ordered In0.5Ga0.5S (space group P-6m2), P_{S} defect (next to 3 Ga), 6.25% P by PBE+D3(BJ) -> lattice constant a 3.747 Å, lattice constant c 15.62 Å, mean distance from the doped site to its 3 nearest neighbours 2.338 Å, change in volume per atom -0.366 %
SnGe (space group P3m1), neutral Sn vacancy (site 3 of 3), 24-atom cell, Ge-rich by DFT (PBEsol) (remark: doubtful) -> formation energy 1.2 eV
β-GaS (space group P63/mmc), 2D sheet, 3 layers by hybrid DFT (HSE06) -> theoretical band gap 2.6 eV [experiment: GaS (2H hexagonal, P63/mmc): band gap 2.7 eV (few layers, 5 layers, spectroscopic imaging ellipsometry)]
CuAlSe2 (space group Amm2) by LDA+SOC -> theoretical band gap 0.0 eV [experiment: CuAlSe2 (chalcopyrite, I-42d): band gap 2.67 eV]
SnSi5C6 (space group P3m1) by PET-OMat-S (machine-learned potential) -> formation energy 0.0 eV/atom
GeSi2O6 (space group C222) by DFT (PBE) -> lattice constant a 5.168 Å, lattice constant b 9.101 Å, lattice constant c 5.698 Å, density 2.785 g/cm³, mean distance to the nearest neighbour 1.638 Å, mean distance from Si to its 4 nearest neighbours 1.624 Å
ordered Sn0.25Ge0.5Si0.25O2 (space group C2/m), v_{O}^{0} defect (next to 2 Ge and 1 Sn), 36-atom cell by HSE06@PBE -> theoretical widest gap near the Fermi level 3.713 eV, theoretical gap between filled and empty levels 3.713 eV
Ti4N4Cl3Br (space group Fmm2), sheet, 2 layers by r²SCAN+D3(BJ)-ATM (remark: doubtful) -> ionization potential 6.8 eV
Ga6Te2Se3S, sheet by DFT (PBE) -> formation energy -0.5 eV/atom
CoNiSi2 (space group P21), (0 0 1) facet, 13.3 Å film by AM05 -> density of states within about 0.2 eV of the Fermi level 0.478 states/eV per atom
In4PN3 (space group P-43m) by PET-MAD-S 1.6 (machine-learned potential) -> formation energy -0.1 eV/atom
ordered Ge2.5Si0.5N4 (space group I-4), Cu_{i}^{0} defect, 28-atom cell by DFT (PBEsol) -> largest shift of a host atom 0.503 Å
Al2O3 (space group Pbcn), (1 0 0) facet, 14.2 Å film by DFT (PBE) -> electron affinity 2.1 eV [experiment: Al2O3 (amorphous): electron affinity 3 eV]
TiNbRu4Al2 (space group R-3m) by PET-OMat-S (machine-learned potential) (remark: without LO-TO splitting) -> highest zone-center phonon 306 cm-1
PbGe3STe2Se (space group Pm) by rev-vdW-DF2 -> theoretical band gap 0.3 eV
ordered TiNCl0.5Br0.5 (space group R3m), Te_{Cl} defect, 1 in 4 by PET-OMat-S+D3(BJ) (machine-learned potential) -> substitution energy 2.8 eV
Ta2Hf2CN3 (space group P-6m2) by DFT (PBE) -> density of states within about 0.4 eV of the Fermi level 0.310 states/eV per atom
CdI2-type HfSe2, 2D sheet, 2 layers by DFT-LDA -> cleavage energy 0.3 J/m2
ZrCuSiP (space group P4/nmm), (1 0 0) facet, 7.1 Å film by DFT (PBEsol) -> surface energy 2.0 J/m2
ordered YSc0.5In1.5N3 (space group C2) by DFT (PBEsol) -> formation energy -0.9 eV/atom
Sn2CSi (space group P3m1), (11-20) facet, 7.8 Å film by DFT (PBE) -> ionization potential 4.7 eV
NiAg (space group P-6m2), (11-20) surface, 8.2 Å film by EAM (force field) -> surface energy 1.2 J/m2
CdAlGaSe4 (space group I-4) by DFT (PBEsol) -> formation energy -0.7 eV/atom
CuNbO3 (space group R-3c), (11-20) facet, 7.7 Å film by DFT (PBEsol) -> ionization potential 5.6 eV